First-principles data

orthorhombic FeB4(001) surface, 6.0 Å thick by GGA-PBE (remark: doubtful) -> calculated bandgap energy 0.00 eV [expt.: bulk FeB4 (Pnnm): band gap = 0 eV (a metal, no gap)]